OFR2 predicts that orthorhombic K₂P₃ (Fmmm) (remark: doubtful) has a calculated width of the largest electronic gap close to EF of 0.869 eV. HISS+SOC gives a carbon atom occupying a germanium lattice site (C_Ge) (site 3 of 5) in trigonal ordered Ge₀.₃₁₂₅Si₀.₆₈₇₅ (P3m1) (sublattice concentration 1/20) a calculated width of the largest electronic gap close to EF of 0.622 eV and a calculated gap between the highest occupied and lowest unoccupied levels of 0.622 eV. WC predicts that monoclinic ordered Mg₀.₅Zn₀.₅S₀.₅Se₀.₅ (Pm) has a calculated width of the largest electronic gap close to EF of 1.872 eV and a calculated gap between the highest occupied and lowest unoccupied levels of 1.872 eV. r2SCAN+D3(BJ)-ATM predicts that a phosphorus atom occupying a sulfur lattice site (P_S) (site 2 of 3) in orthorhombic ordered Cd₀.₇₅Hg₀.₂₅S₀.₇₅Te₀.₂₅ (Pmm2) (sublattice concentration 1/12) (remark: doubtful: the k-mesh, or the interpolation on it, may be too coarse) has a calculated width of the largest electronic gap close to EF of 0.403 eV. HSE predicts that a silicon atom occupying an arsenic lattice site (Si_As) (next to 3 Al and 1 Ga) in trigonal Al₅GaAs₃Sb₃ (P3m1) (sublattice concentration 1/12) has a calculated width of the largest electronic gap close to EF of 0.950 eV and a calculated gap between the highest occupied and lowest unoccupied levels of 0.000 eV. HSE predicts that a chlorine atom occupying an oxygen lattice site (Cl_O) (site 1 of 2) in rhombohedral Ni₄CaO₈ (R3̄m) (sublattice concentration 1/16) has a calculated width of the largest electronic gap close to EF of 1.161 eV, a calculated gap between the highest occupied and lowest unoccupied levels of 1.161 eV, a net μ_spin per cell of 5 μ_B and a largest local spin magnetic moment μ_spin of 1.698 μ_B. HSE predicts that N substituting for S in TlCuS (P4/nmm) (1 in 8) has a calculated width of the largest electronic gap close to EF of 0.534 eV and a calculated gap between the highest occupied and lowest unoccupied levels of 0.000 eV. HSE predicts that an indium atom occupying a germanium lattice site (In_Ge) in orthorhombic Ca₂GeO₄ (Fddd) (sublattice concentration 1/4) has a calculated width of the largest electronic gap close to EF of 3.920 eV, a calculated gap between the highest occupied and lowest unoccupied levels of 0.797 eV, a net μ_spin per cell of 1 μ_B and a largest local spin magnetic moment μ_spin of 0.206 μ_B. GGA-PBEsol predicts that neutral antisite indium on the scandium sublattice (In_Sc) in monoclinic GaIn₃Sc₂N₆ (C2/m) (36-atom supercell) (remark: doubtful: the cells may differ in a second way, such as a distortion that only some of them made, so their differences needn't come from the stated change) has a calculated width of the largest electronic gap close to EF of 0.585 eV and a calculated gap between the highest occupied and lowest unoccupied levels of 0.585 eV. HSE predicts that a neutral missing germanium atom (V_Ge) in monoclinic ordered Sn₀.₅Si₁.₅GeC (C2) (32-atom supercell) has a calculated width of the largest electronic gap close to EF of 0.232 eV and a calculated gap between the highest occupied and lowest unoccupied levels of 0.232 eV. HSE predicts that In4P2AsSb (Amm2) has a calculated width of the largest electronic gap close to EF of 0.424 eV and a calculated gap between the highest occupied and lowest unoccupied levels of 0.424 eV. HSE gives Pb7S5SeTe (Imm2) a calculated width of the largest electronic gap close to EF of 0.627 eV and a calculated gap between the highest occupied and lowest unoccupied levels of 0.627 eV. HSE gives a neutral Xe interstitial in CsCdVCl6 (P312) (27-atom cell) (remark: doubtful) a calculated width of the largest electronic gap close to EF of 2.969 eV. HSE gives a neutral As vacancy in Al4P3As (Amm2) (32-atom cell) a calculated width of the largest electronic gap close to EF of 1.154 eV, a net μ_spin per cell of 1 μ_B and a largest local spin magnetic moment μ_spin of 0.078 μ_B. r2SCAN50 predicts that Sr substituting for Ba in Ba2H3I (P-3m1) (5.56% Sr) has a calculated width of the largest electronic gap close to EF of 5.627 eV and a calculated gap between the highest occupied and lowest unoccupied levels of 5.627 eV. GGA-PBEsol predicts that a neutral Li interstitial in Cs3H2F (P-3m1) (24-atom cell) has a calculated width of the largest electronic gap close to EF of 2.380 eV and a calculated gap between the highest occupied and lowest unoccupied levels of 0.000 eV. r2SCAN0 predicts that a niobium atom occupying a germanium lattice site (Nb_Ge) in alpha-GeSe (Pnma) (Nb doping level: 6.25%) has a calculated width of the largest electronic gap close to EF of 1.758 eV, a calculated gap between the highest occupied and lowest unoccupied levels of 1.758 eV, a net μ_spin per cell of 3 μ_B and a largest local spin magnetic moment μ_spin of 1.976 μ_B. When undoped GeSe (Pnma) is measured, the band gap is 1.0 eV (single crystal, optical absorption). HSE predicts that a silicon atom occupying a bismuth lattice site (Si_Bi) in monoclinic BiNiF₅ (C2/c) (sublattice concentration 1/4) (remark: not the ground state) has a calculated width of the largest electronic gap close to EF of 3.169 eV, a calculated gap between the highest occupied and lowest unoccupied levels of 0.227 eV, a net μ_spin per cell of 7 μ_B and a largest local spin magnetic moment μ_spin of 1.792 μ_B. r²SCAN predicts that a neutral missing actinium atom (V_Ac) in trigonal FeAcNaH₆ (P3m1) (54-atom supercell) has a calculated width of the largest electronic gap close to EF of 0.690 eV and a calculated gap between the highest occupied and lowest unoccupied levels of 0.690 eV. RS-DDH gives orthorhombic ordered Sc₀.₂₅Ga₀.₅Al₀.₂₅N (Cmmm) a calculated width of the largest electronic gap close to EF of 1.537 eV and a calculated gap between the highest occupied and lowest unoccupied levels of 1.537 eV. r²SCAN predicts that a niobium atom occupying a lanthanum lattice site (Nb_La) in rhombohedral perovskite GaLaO₃ (sublattice concentration 1/6) has a calculated width of the largest electronic gap close to EF of 2.577 eV and a calculated gap between the highest occupied and lowest unoccupied levels of 0.891 eV. As measured, undoped GaLaO3 (orthorhombic perovskite, Pnma) has a band gap of 4.4 eV. HSE gives a bismuth atom occupying an arsenic lattice site (Bi_As) in orthorhombic CdSiPAs (I2₁2₁2₁) (Bi doping level: 6.25%) a calculated width of the largest electronic gap close to EF of 1.719 eV and a calculated gap between the highest occupied and lowest unoccupied levels of 1.719 eV. GGA-PBEsol gives a molybdenum atom occupying a titanium lattice site (Mo_Ti) in Ruddlesden-Popper TiSr₂O₄ (sublattice concentration 1/5) (remark: doubtful: the moment doesn't fit the electron count, so bands are partly filled on this k-mesh) a calculated width of the largest electronic gap close to EF of 1.593 eV and a calculated gap between the highest occupied and lowest unoccupied levels of 0.000 eV. Experimentally, undoped TiSr2O4 (K2MgF4-type layered perovskite, I4/mmm) has a band gap of 3.46 eV (powder, diffuse reflectance spectroscopy). HSE gives O substituting for N (site 2 of 5) in GaAl5N5P (Cm) (1 in 15) a calculated width of the largest electronic gap close to EF of 0.743 eV and a calculated gap between the highest occupied and lowest unoccupied levels of 0.000 eV.